First-principles data

## CoZnOS (P3m1), +2.4% isotropic strain within the (0001) plane
PBEsol results
net magnetization: 0.75 μB per atom

## SrV2P4O14 (P-1)
PBEsol results
net magnetization: 0.19 μB per atom

## PtFe (Pm-3m)
RPBE results
remark: not the ground state
net magnetization: 1.74 μB per atom
experiment: PtFe (P4/mmm): saturation moment per atom 1.7 μB (magnetization)

## Fe4Se3F5 (Cmcm)
PBEsol results
remark: not the ground state
net magnetization: 1.22 μB per atom

## orthorhombic YNiO₃ perovskite
HSE03 results
net magnetization: 0.20 μB per atom

## scheelite-type CeAsO₄
r2SCAN results
net magnetization: 0.17 μB per atom

## TaW₂ReSe₈ (Pmm2)
r2SCAN+rVV10 results
net magnetization: 0.03 μB per atom

## brannerite-type MnV2O6 (C2/m)
PBEsol+U results
net magnetization: 0.56 μB per atom